First-principles data

intermetallic Mn₂PtNi (Pmmm), (110) surface, 4.2 Å thick / LDA (remark: doubtful) / work function Φ 5.60 eV
BaZrO₃ (barium zirconate) (I4/mcm), (100) surface, 6.0 Å thick / PBE0@PBE / calculated E_g^dir 5.675 eV; vs experiment: bulk BaZrO3 (cubic perovskite, Pm-3m): smallest direct gap = 4.89 eV (UV-visible transmittance)
perovskite magnesium metagermanate, (001) surface, 7.4 Å thick / MACE-MPA-0 (machine-learned potential) / surface energy γ 1.19 J m⁻²
anatase-type ZrO2 (I41/amd), (001) surface, 10.8 Å film / HSE06@PBE / VBM depth below vacuum 7.15 eV